DFT results

cobaltite (cobalt arsenide sulfide) was studied in HSE, where its theoretical direct gap E$_g$^dir equals 2.12 eV and its theoretical band gap including spin-orbit coupling equals 1.74 eV. Experimentally, it has a band gap of 0.6 eV (cobaltite, 298 K).

Within r²SCAN, AlMo$_4$Se$_8$ [F$\bar{4}$3m] is found to have a theoretical direct gap E$_g$^dir of 0.33 eV.

monoclinic fergusonite-type holmium orthoniobate was studied in HSE (remark: 4f levels left out), where its theoretical direct gap E$_g$^dir equals 5.38 eV and its theoretical band gap including spin-orbit coupling equals 5.21 eV. In experiments on HoNbO4 (C2/c), the band gap is 4.9 eV (monoclinic fergusonite, powder, 300 K, diffuse reflectance) and the band gap is 4.93 eV (monoclinic fergusonite, powder, UV-vis diffuse reflectance).

Within HSE, tetragonal sodium metaniobate [P4/mbm] is found to have a theoretical direct gap E$_g$^dir of 3.34 eV and a theoretical band gap including spin-orbit coupling of 2.96 eV. Experiment gives NaNbO3 (Pbcm) a smallest direct gap of 4.45 eV (295 K, spectroscopic ellipsometry). Experiment gives NaNbO3 (perovskite, Pbcm) a band gap of 3.3 eV.

cadmium fluorosulfate (CdS$_2$O$_6$F$_2$) [R$\bar{3}$] was studied in HSE, where its theoretical direct gap E$_g$^dir equals 7.36 eV.

Within HSE, stannite-type CuZn$_2$GaS$_4$ is found to have a theoretical direct gap E$_g$^dir of 2.68 eV and a theoretical band gap including spin-orbit coupling of 2.68 eV.

Within HSE, Ba$_2$BiTaO$_6$ [C2/m] is found to have a theoretical direct gap E$_g$^dir of 3.60 eV and a theoretical band gap including spin-orbit coupling of 2.91 eV. As measured, Ba2BiTaO6 (R-3) has a band gap of 3.2 eV (film, 40 nm, optical absorption).

Ag$_2$HgGeSeS$_3$ [Cm] was studied in HSE, where its theoretical direct gap E$_g$^dir equals 1.10 eV.

Within HSE, BeNi$_7$C$_{32}$O$_{32}$ [R3] is found to have a theoretical direct gap E$_g$^dir of 2.15 eV.

Within HSE, BaTeF$_6$ [Fdd2] is found to have a theoretical direct gap E$_g$^dir of 7.13 eV and a theoretical band gap including spin-orbit coupling of 6.89 eV.

Within HSE, Ca2Ti3O8 [C2/m] is found to have a theoretical direct gap E$_g$^dir of 4.63 eV.

Within HSE, PrCd$_3$P$_3$ [P6$_3$/mmc] (remark: 4f levels left out) is found to have a theoretical direct gap E$_g$^dir of 1.45 eV and a theoretical band gap including spin-orbit coupling of 0.96 eV.

Within HSE, Gd$_2$HfO$_5$ [Cmcm] is found to have a theoretical direct gap E$_g$^dir of 5.60 eV, a D$_{calc}$ of 7.42 g/cm3 and an energy above the convex hull of competing phases of 34 meV/atom.

Within r2SCAN+U+rVV10, nickel(II) hexachlorostannate(IV) (NiSnCl$_6$) [P$\bar{3}$1c] is found to have a theoretical direct gap E$_g$^dir of 3.34 eV.

K$_4$ZrSe$_4$ [P4$_2$/nmc] was studied in HSE, where its theoretical direct gap E$_g$^dir equals 3.74 eV.

Within HSE, GeAs2Se4 [R-3m] is found to have a theoretical direct gap E$_g$^dir of 0.67 eV and a theoretical band gap including spin-orbit coupling of 0.61 eV.

Within HSE, CaLaGa$_3$O$_7$ [Cmm2] is found to have a theoretical direct gap E$_g$^dir of 5.03 eV, a theoretical band gap including spin-orbit coupling of 5.03 eV, a D$_{calc}$ of 4.96 g/cm3 and an energy above the convex hull of competing phases of 6 meV/atom.

CsYSe$_2$ [R$\bar{3}$m] was studied in HSE, where its theoretical direct gap E$_g$^dir equals 3.43 eV.

Within HSE, BaGdCl$_5$ [C2/c] is found to have a theoretical direct gap E$_g$^dir of 5.25 eV and a theoretical band gap including spin-orbit coupling of 5.06 eV.

AgZnInTe$_3$ [C222$_1$] was studied in HSE, where its theoretical direct gap E$_g$^dir equals 1.27 eV.

Within HSE, CaSn$_4$Te$_5$ [R$\bar{3}$m] is found to have a theoretical direct gap E$_g$^dir of 0.62 eV and a theoretical band gap including spin-orbit coupling of 0.40 eV.

Within HSE, Lu2CdO4 [Fd-3m] is found to have a theoretical direct gap E$_g$^dir of 3.82 eV.

Gd(OH)S [P2$_1$/m] was studied in HSE, where its theoretical direct gap E$_g$^dir equals 4.13 eV and its theoretical band gap including spin-orbit coupling equals 3.68 eV.

Within r2SCAN0, fluorite-type strontium difluoride is found to have a theoretical direct gap E$_g$^dir of 10.31 eV, a theoretical band gap including spin-orbit coupling of 10.22 eV, a D$_{calc}$ of 4.35 g/cm3 and an energy above the convex hull of competing phases of -965 meV/atom. Measurements on SrF2 (Fm-3m) find a density of 4.24 g/cm³ (293 K).

Within HSE, half-Heusler TiPtGe [F-43m] is found to have a theoretical direct gap E$_g$^dir of 2.55 eV.

Within r2SCANh, LaIrO4 [P21/c] is found to have a theoretical direct gap E$_g$^dir of 1.08 eV, a D$_{calc}$ of 8.29 g/cm3 and an energy above the convex hull of competing phases of 40 meV/atom.

Within HSE, germanium ditelluride (GeTe$_2$) [I$\bar{4}$2d] is found to have a theoretical direct gap E$_g$^dir of 1.59 eV and a theoretical band gap including spin-orbit coupling of 0.58 eV. As measured, GeTe2 (phase not stated) has an optical gap of 0.81 eV (film, annealed at 120 °C, partly crystallised, Tauc plot).

Within HSE, CdZn$_2$Se$_3$ [Cc] is found to have a theoretical direct gap E$_g$^dir of 2.07 eV.

Within r²SCAN, MgTa$_2$N$_4$ [Cmcm] is found to have a theoretical direct gap E$_g$^dir of 1.26 eV and a theoretical band gap including spin-orbit coupling of 0.78 eV.

P$_2$Te$_4$O$_{13}$ [P2$_1$/c] was studied in HSE, where its theoretical direct gap E$_g$^dir equals 4.51 eV.

Within r²SCAN, AgZn$_2$InS$_4$ [I$\bar{4}$] is found to have a theoretical direct gap E$_g$^dir of 1.43 eV.

ZnAu$_2$SnTeS$_3$ [Cm] was studied in HSE, where its theoretical direct gap E$_g$^dir equals 0.28 eV.